DFT results

compound; symmetry; theory; V/N [Å³ per atom]; experiment
Pt; Fm-3m, no. 225; DFT (PBE); 15.6; volume 15.09 Å³/atom (diffraction)
SnO2; P3221, no. 154; DFT (PBEsol); 16.4; SnO2 (P42/mnm): volume 11.92 Å³/atom (diffraction)
CuGaSSe; P3m1, no. 156; DFT (PBE); 21.5; -
GeSiO4; P21; r2SCAN meta-GGA; 15.4; -